DFT results

formula  symmetry  case  experiment  method  remark  highest zone-center phonon [cm⁻¹]
Ga$_2$AlPSb$_2$  #119  -  -  PET-OMat-S (machine-learned potential)  without LO-TO splitting  339
CaSnF6  Fm-3m  -  -  GGA-PBEsol  without LO-TO splitting  612
CsCl-type LiAg  Pm-3m  -1% biaxial strain in the (110) plane  -  PET-OMat-S (machine-learned potential)  without LO-TO splitting  323
TiTaGe$_2$  #123  -  -  r²SCAN  without LO-TO splitting  283
NbMo$_2$  #164  -  -  GGA-PBEsol  without LO-TO splitting  239
cubic BN  -  external pressure of 8 GPa  BN (F-43m) at ambient pressure: highest zone-centre phonon = 1054 cm⁻¹  GGA-PBEsol  without LO-TO splitting  1075
fluorite-type PtAl$_2$  -  biaxially strained by +4.5% in the (110) plane  -  GGA-PBEsol  without LO-TO splitting  298
rock-salt RbH  -  -  -  GGA-PBEsol  without LO-TO splitting  432